Calculated properties

PBEsol predicts that rhombohedral Pb2STe [R-3m, No. 166] (remark: doubtful) has a directional harmonic mean hole mass ⟨1/mh*⟩⁻¹ of 0.105 mₑ.

PBE gives orthorhombic Zn2Hg2S3Se [Pmm2, No. 25] a volume per atom of 24.2 Å³ per atom.

PBE gives SrRuO3 [I4/mcm] a DOS within ~0.2 eV of EF of 0.463 states/eV per atom, a spin polarization near the Fermi level of -26.43 % and a max. atomic spin moment ms of 1.182 Bohr magnetons. When SrRuO3 (Pnma) is measured, the ordered moment is 1.4 μB (for Ru, at a low temperature, by neutron diffraction, on a powder).

PBE gives rhombohedral In6AlSb7 (indium aluminum antimonide) [R3, No. 146] (-3.6% (0001) biaxial strain, out-of-plane dimension fixed) a strain energy per atom of 29.64 meV per atom and a direction-averaged in-plane stress σip (positive for tension) of -4.031 GPa.

MACE-MPA-0 (machine-learned potential) predicts that TiVO4 [Cmmm] (+1% biaxial strain in the (001) plane) has a strain energy per atom of 1.471 meV per atom and a direction-averaged in-plane stress σip (positive for tension) of 2.225 GPa.

PBEsol gives a nanosheet of GeBiSbS4 (in-plane εxx = εyy = +0.5%) a strain energy per atom of 0.287 meV per atom and an avg. in-plane σ2D (tension > 0) of 0.686 N/m.

PBE gives YTaBr2Cl6 [P1] (-0.5% uniaxial strain along [001]) a theoretical band-gap energy of 1.57 eV.

PBEsol predicts that orthorhombic Sc2HfO5 (scandium hafnium oxide) [Cmc21, No. 36] has a lattice parameter a of 3.931 Å, a lattice constant b of 10.35 Å, a lattice parameter c of 10.41 Å, a mass per unit volume of 5.464 g/cc, a mean nearest-neighbour distance of 2.028 Å and a minimum distance from O to its nearest neighbors of 1.985 Å.

rev-vdW-DF2 gives hexagonal VReS2Se2 [P-6m2, No. 187] a volume per atom of 18.9 Å³ per atom.

MACE-MPA-0 (machine-learned potential) predicts that trigonal MgCd3Zn2O6 (magnesium cadmium zinc oxide) [P3m1, No. 156] (P3m1 ordering, 12% unlike pairs) has a Hill shear modulus of 26.39 GPa, a Hill-averaged Young's modulus of 72.82 GPa, an elastic constant C11 of 134.2 GPa, an elastic constant C12 of 76.59 GPa, an elastic constant C13 of 79.40 GPa and an elastic constant C33 of 174.8 GPa.

PBE gives TbCoIn2Ga2 [Cmcm] a volume per atom of 20.1 Å³ per atom.

PBEsol predicts that rhombohedral GST124 (GeSb2Te4) [R-3m, No. 166] (uniaxial ε_[1-100] = -2.25%, ε⊥ = 0) has a DOS within ~0.2 eV of EF of 0.349 states/eV per atom, a strain energy per atom of 4.019 meV per atom and a uniaxial tensile stress (negative in compression) of -1.906 GPa.

r2SCAN gives thortveitite-type yttrium pyrosilicate a theoretical band-gap energy of 5.45 eV.

PBE+D3 gives ZnSnO3 [Pnma] a conduction-band effective mass of 0.15 mₑ.

r2SCAN gives orthorhombic CrNbS4 (chromium niobium sulfide) [Cmmm, No. 65] a DOS within ~0.2 eV of EF of 0.342 states/eV per atom, a spin polarization near the Fermi level of 58.05 % and a max. atomic spin moment ms of 2.655 Bohr magnetons.

PBEsol gives rhombohedral Ag2TaNbO6 (silver tantalum niobium oxide) [R3, No. 146] (-1% equibiaxial strain in (0001)) a conduction-band effective mass of 0.56 mₑ.

r2SCAN gives a nanosheet of gallium selenide (GaSe) an electron affinity (EA) of 3.58 eV.

PET-OMAD-S (machine-learned potential) gives α-Si3N4 [P31c] (+1.5% biaxial strain in the (0001) plane) a strain energy per atom of 6.791 meV per atom and a direction-averaged in-plane stress σip (positive for tension) of 6.733 GPa.

LDA predicts that 1T-PtSe2 [P-3m1] (remark: without LO-TO splitting) has a highest Γ-point phonon frequency of 218 1/cm.

PBEsol gives Ta2Ti2Si3Ge [Pm] a volume per atom of 15.4 Å³ per atom.

PBEsol predicts that In2GaAlN4 [P3m1] (+1.2% uniaxial strain along [0001]) has a volume per atom of 13.2 Å³ per atom.

r2SCAN gives monoclinic intermetallic Ag3Cu3Sn2 [Pm, No. 6] (uniaxially strained by +2% along [001]) a volume per atom of 16.6 Å³ per atom.

MACE-MPA-0 (machine-learned potential) predicts that rhombohedral intermetallic Li2PtPdZn4 [R-3m, No. 166] has a volume per atom of 14.2 Å³ per atom.

PET-MAD-S 1.6 (machine-learned potential) gives cubic Li6MgI8 (lithium magnesium iodide) [Fm-3m, No. 225] a formation energy from the elements of -1.49 eV atom⁻¹.